First-principles data

AlGaAs2(11-20) slab [No. 164], thickness t = 11.2 Å by SCAN+rVV10 (remark: doubtful: it includes the strain energy of another functional's geometry) -> surface energy 0.57 J/m²
In5P3AsSb [No. 8] by HISS -> computed widest gap near the Fermi level 0.906 eV, computed gap between filled and empty levels 0.906 eV
UO2Br [No. 63] by rVV10 -> volume 21.1 Å³ per atom [expt.: volume = 20.63 Å³/atom (diffraction)]
Zn2CdMgSe4 [No. 156], neutral native Zn interstitial (Zn_i), 32-atom supercell, elemental reference states by PET-MAD-S 1.6 (machine-learned potential) -> defect formation energy 2.05 eV
IrRuY4 [No. 15], Pd on the Ir site (Pd_Ir), 1/4 substitution by GGA-PBEsol -> substitution energy 0.21 eV
GaFe5 [No. 65] by OFR2 -> net moment 2.00 μB per atom
Ni5Sc4Ca(110) slab [No. 123], thickness t = 6.7 Å by r²SCAN -> mean distance to the nearest neighbour 2.624 Å, distance between the film's outermost nuclei 5.247 Å, shortest distance between two atoms 2.448 Å
Sc3C [No. 71] by HSE -> volume 19.6 Å³ per atom